PBE+U gives Rb₄CdNi₃F₁₂ (R-3m) a maximum local spin moment of 1.830 μB.

PBEsol predicts that a 2D form of Pt₃GeSe₄ (remark: doubtful) has a conduction band minimum below the vacuum level of 5.35 eV.

PBEsol gives AgCuAl₃ (P3m1) a near-Fermi-level density of states (DOS, window half-width ≈ 0.2 eV) of 0.289 states/eV per atom, a ħω_p (directional average) of 6.046 eV, a basal-plane Drude plasma energy ħω_p of 6.225 eV, an ωp ∥ c of 5.672 eV, a product of resistivity and electron mean free path, averaged over directions of 12.80 10⁻¹⁶ Ω m² and a product of resistivity and electron mean free path in the ab plane of 12.39 10⁻¹⁶ Ω m².

PBE+D3 gives Ge₃Si₃N₈ (P-6) (+2% equibiaxial strain in (0001), other strain components zero) an E(ε) − E(0) of 13.47 meV per atom and a mean in-plane stress σ∥ (positive = tensile) of 9.021 GPa.

Experiment gives MgZn3O4 (alloy, P63mc) a band gap of 3.83 eV (film, optical absorption). PBE gives MgZn₃O₄ (P3m1) (under biaxial strain of +1% in the (0001) plane) a theoretical min. direct gap of 1.140 eV.

PBE gives NiAg₂Al₃ (P4/mmm) (under biaxial strain of +1.5% in the (001) plane) a lattice strain Δd/d0 of the (001) planes of -2.671 %.

PBE predicts that Cd3In2GeO8 (Cm) (-1% uniaxial strain along [100]) has an average electron effective mass of 0.16 m₀.

PBEsol predicts that AuAg9InGe (Pm) has a volume per atom of 17.1 A^3/atom.

PBEsol gives Sn2GeSiN4 (Pmc21) a theoretical band-gap energy of 0.60 eV.

rev-vdW-DF2 gives SnGeSeTe (Pmn2₁) (uniaxially strained by +0.75% along [100]) a unit cell dimension a of 4.185 angstrom, a b-axis length of 11.43 angstrom, a unit cell dimension c of 4.688 angstrom, a density of 5.895 g cm⁻³, a mean nearest-neighbour (NN) spacing of 2.775 angstrom and a shortest center-to-vertex distance in the Sn coordination polyhedron of 2.970 angstrom.

Experimentally, GaP (F-43m) has a volume of 20.24 Å³/atom (diffraction). PBE gives 3C-GaP a volume per atom of 20.8 A^3/atom.

LDA predicts that ScB3N4 (Imm2) (at 3 GPa) has a near-Fermi-level density of states (DOS, window half-width ≈ 0.2 eV) of 0.206 states/eV per atom.

r2SCAN predicts that Ta₃Al₅ (Pmmm) has a near-Fermi-level density of states (DOS, window half-width ≈ 0.2 eV) of 0.444 states/eV per atom.

PBEsol+SOC predicts that Ta₈C₅ (R-3m) has a theoretical band-gap energy of 0.00 eV.

BLYP predicts that MnIrGa₂ (P4/mmm) has a magnetic moment of 0.57 Bohr magnetons per atom.

PBE gives Si₂GeO₆ (C2) (+1.6% equibiaxial strain in (010), other strain components zero) (remark: without LO-TO splitting) a maximum zone-center phonon frequency (no LO-TO splitting) of 1090 1/cm.

PBEsol gives CuIn (R-3m) a formation energy from the elements of 0.18 eV/atom.

In the lab, LiCl (rock salt, Fm-3m) shows a band gap of 9.4 eV (mostly low-temperature values). PBE0 gives wurtzite LiCl a theoretical band-gap energy of 8.03 eV.

r2SCAN gives Pb₃Zn₂SeTe₄ (C2/m) a shortest center-to-vertex distance in the Zn coordination polyhedron of 2.571 angstrom and a longest Zn bond length in the first coordination shell of 2.713 angstrom.

CHGNet 0.3.0+D3(BJ) (machine-learned potential) predicts that Ce₂CdHgO₆ (R32) has a volume per atom of 15.4 A^3/atom.

PBEsol gives B2 NiAl (Pm-3m) (+1.5% equibiaxial strain in (001), other strain components zero) (remark: without LO-TO splitting) a maximum zone-center phonon frequency (no LO-TO splitting) of 286 1/cm.

rSCAN gives YTiGe (P4/nmm) (under biaxial strain of +2.4% in the (001) plane) a near-Fermi-level density of states (DOS, window half-width ≈ 0.2 eV) of 0.930 states/eV per atom.

PBE predicts that Li2Fe2PAs (P4mm) (no spin) has a theoretical band-gap energy of 0.00 eV.

As measured, NaAgO (I4/mmm) has a volume of 17.43 Å³/atom (diffraction). PBEsol gives NaAgO (I4/mmm) a volume per atom of 16.9 A^3/atom.

HSE06 gives KCuSeO₆ (P312) (at p = 12 GPa) a theoretical band-gap energy of 1.78 eV.

PBEsol predicts that Cu4OS (P-43m) (-1% uniaxial strain along [111]) (remark: without LO-TO splitting) has a maximum zone-center phonon frequency (no LO-TO splitting) of 606 1/cm.

SevenNet-l3i5 (machine-learned potential) gives Pb₂NbRuO₆ (P4/mmm) (remark: without LO-TO splitting) a maximum zone-center phonon frequency (no LO-TO splitting) of 693 1/cm.

PBE gives Na₅LiF₆ (P-3m1) a volume per atom of 12.3 A^3/atom.

When K2NaScF6 (Fm-3m) is measured, the volume is 15.20 Å³/atom (diffraction). PET-OMat-S (machine-learned potential) predicts that K₂NaScF₆ (P4/mmm) has a volume per atom of 16.1 A^3/atom.

LDA (VWN) gives La₂Cl₃I₃ (Amm2) a theoretical min. direct gap of 1.768 eV.

r2SCAN predicts that InGaPAs (R3m) has a volume per atom of 24.2 A^3/atom.

PET-OMat-S (machine-learned potential) gives ErYHgCd (F-43m) (remark: without LO-TO splitting) a maximum zone-center phonon frequency (no LO-TO splitting) of 119 1/cm.